First-principles data

HSE06 predicts that Hf4InB2P (P-6m2) (on the lattice of Nb4InB2P) has a density of states within about 0.2 eV of the Fermi level of 0.368 states/eV per atom.

LDA+U+SOC predicts that orthorhombic GaNi2Y2 (Immm) has a density of states within about 0.2 eV of the Fermi level of 0.718 states/eV per atom.

mBEEF gives hexagonal Zr3Sc (P-6m2) (on the lattice of YZr3) a density of states within about 0.2 eV of the Fermi level of 1.068 states/eV per atom and a mean Fermi velocity of 2.348 10⁵ m/s.

Experiment gives CoMnGe (hexagonal Ni2In-type, P63/mmc) an ordered moment of 2.4 μB (for Mn, NMR). vdW-DF-cx gives Ni2In-type CoMnGe (+3% uniaxial strain along [11-20]) a density of states within about 0.2 eV of the Fermi level of 0.768 states/eV per atom, a spin polarisation near the Fermi level of -6.81 %, a largest spin moment on one atom of 2.476 μB, an energy relative to the unstrained cell of 7.973 meV/atom and a uniaxial stress, positive in tension of 7.166 GPa.

PBEsol predicts that ZrCuIn (P63mc) has a density of states within about 0.2 eV of the Fermi level of 0.321 states/eV per atom, a shear modulus (Hill average) of 64.83 GPa, a Young's modulus (Hill average) of 163.4 GPa, an elastic constant C11 of 205.7 GPa, an elastic constant C12 of 92.80 GPa and an elastic constant C13 of 70.72 GPa.

LDA gives hexagonal yttrium disilicide (+3.6% uniaxial strain along [1-100], other dimensions held) a density of states within about 0.2 eV of the Fermi level of 0.571 states/eV per atom, a mean Fermi velocity of 6.749 10⁵ m/s and a uniaxial stress, positive in tension of 3.551 GPa.

HISS predicts that MgNi2Ga (P4/mmm) (remark: doubtful: it relaxed to a cell whose proportions differ from the given one's by over 8%) has a density of states within about 0.2 eV of the Fermi level of 0.295 states/eV per atom, a mean Fermi velocity of 8.504 10⁵ m/s, a shear modulus (Hill average) of 50.49 GPa, a Young's modulus (Hill average) of 135.0 GPa, an elastic constant C11 of 242.8 GPa and an elastic constant C12 of 50.90 GPa.

SOGGA gives tetragonal In2Co2LaB (P4/mmm) a density of states within about 0.2 eV of the Fermi level of 0.587 states/eV per atom, a spin polarisation near the Fermi level of 21.96 % and a largest spin moment on one atom of 0.665 μB.

r2SCAN gives orthorhombic AuSr2Si (Amm2) a density of states within about 0.2 eV of the Fermi level of 0.518 states/eV per atom, a mean Fermi velocity of 3.730 10⁵ m/s, a Drude plasma energy (mean over directions) of 2.800 eV and a resistivity times mean free path, ρλ (mean over directions) of 29.25 10⁻¹⁶ Ω m².

HSE06 predicts that orthorhombic NiIrW2 (Pmm2) (-1.5% uniaxial strain along [100]) has a density of states within about 0.2 eV of the Fermi level of 0.469 states/eV per atom, a mean Fermi velocity of 5.582 10⁵ m/s, an energy relative to the unstrained cell of 5.106 meV/atom and a uniaxial stress, positive in tension of -8.174 GPa.

HSE06 predicts that tetragonal CuAuPd (I4mm) (on the lattice of PdAuAg) has a density of states within about 0.2 eV of the Fermi level of 0.323 states/eV per atom and a mean Fermi velocity of 9.351 10⁵ m/s.

r2SCAN predicts that hexagonal AgYAs (P6_3/mmc) (on the lattice of YPdAs) has a density of states within about 0.2 eV of the Fermi level of 0.585 states/eV per atom, a Drude plasma energy (mean over directions) of 3.955 eV, a Drude plasma energy (in the basal plane) of 3.679 eV, a Drude plasma energy (along c) of 4.455 eV, a resistivity times mean free path, ρλ (mean over directions) of 14.37 10⁻¹⁶ Ω m² and a resistivity times mean free path, ρλ (in the basal plane) of 17.39 10⁻¹⁶ Ω m².